Ag3PS4 (I-42m); MS0; volume per atom 21.8 Å3/atom [expt.: Ag3PS4 (Pmn21): volume 21.32 Å³/atom (diffraction)]
LaPtSi (Fdd2); r2SCAN; volume per atom 22.2 Å3/atom